[r2SCAN] tetragonal LaPdGaN (P4/nmm, No. 129): bare plasma frequency ω_pl = 4.29 eV, rms electron group velocity at E_F = 6.31 ×10⁵ m/s, product of resistivity and mean free path = 17.8 ×10⁻¹⁶ Ω m², smallest principal plasma frequency = 3.87 eV, largest intraband plasma frequency = 4.48 eV, ρλ along the most favorable axis = 16.6 ×10⁻¹⁶ Ω m²
[r2SCAN] rhombohedral Cu₃PuSe₃ (R3̄, No. 148): ΔE_f = -0.79 eV per atom
[r2SCAN] tetragonal Ca₂Ir₄InSn₃ (P4̄m2, No. 115): d_NN(Ir–Sn) = 2.59 Å, d_NN(Ir–In) = 2.68 Å, d_NN(Ca–Sn) = 3.34 Å
[r2SCAN+rVV10] C6H15ClN2S (P-1): volume = 9.1 Å3/atom; vs experiment: volume = 9.73 Å³/atom (292 K, diffraction)
[r2SCAN+rVV10] rhombohedral K₄Nd₃TbSe₈ (R3̄m, No. 166): in-plane (ab) electron effective mass = 0.55 m_0, electron mass parallel to the c-axis = 0.81 m_0
[r2SCAN] tetragonal V₂MoRu₃ (P4/mmm, No. 123): electronic density of states at the Fermi level N(E_F) = 0.86 per eV per atom
[r2SCAN] tetragonal Mg₅Au₄Ga₄ (I4/m, No. 87): volume = 18.6 Å3/atom
[r2SCAN] orthorhombic Ti₃AlN (Cmcm, No. 63): average Bader charge of Ti = 1.13 e, average Bader charge of Al = -1.44 e, average Bader charge of N = -1.94 e
[r2SCAN] orthorhombic Ca₂Rh₃Ir₂B₄ (Fmmm, No. 69) (remark: metallic, and in good metals electrons carry most of the heat): Pugh ratio (K/G) = 1.91, longitudinal acoustic velocity = 5.88 km/s, transverse speed of sound = 3.26 km/s, mean sound speed = 3.64 km/s, Debye characteristic temperature = 452 K, amorphous limit of the lattice thermal conductivity = 1.2 W/m·K
[r2SCAN] La2Mg6Ga3 (P-62m): wavelength of the dip in R(λ) = 470 nm, dip reflectance = 54 %
[r2SCAN] Ta2NbP (Cmcm): elastic tensor component C44 = 101 GPa, elastic tensor component C55 = 140 GPa, elastic tensor component C66 = 93.4 GPa
[r2SCAN] tetragonal MgCoPd₆ (P4/mmm, No. 123): number of 3d electrons per cobalt atom in filled states = 7.5, centroid of the occupied Co 3d PDOS (E_F = 0) = -2.79 eV, number of 4d electrons per palladium atom in filled states = 9.4, centroid of the occupied Pd 4d PDOS (E_F = 0) = -2.71 eV
[r2SCAN+rVV10] orthorhombic TiGeSe₃ (Pnma, No. 62): effective mass of electrons = 0.75 m_0
[r2SCAN] YAgAu2Zn2 (P-3m1): theoretical band gap = 0.00 eV
[r2SCAN+rVV10] orthorhombic La₃InTe₆ (Cmc2₁, No. 36): bandgap pressure coefficient α_P = -44.7 meV/GPa, theoretical band gap volume deformation potential = 1.75 eV, theoretical derivative of the smallest direct gap with respect to ln V = 1.61 eV, incompressibility K = 39.0 GPa
[r2SCAN] tetragonal TiNbFe₂ (P4/mmm, No. 123): orbital-resolved DOS at E_F for Ti 3d (eV⁻¹ per Ti atom) = 0.39, orbital-resolved DOS at E_F for Nb 4d (eV⁻¹ per Nb atom) = 0.66, orbital-resolved DOS at E_F for Fe 3d (eV⁻¹ per Fe atom) = 0.88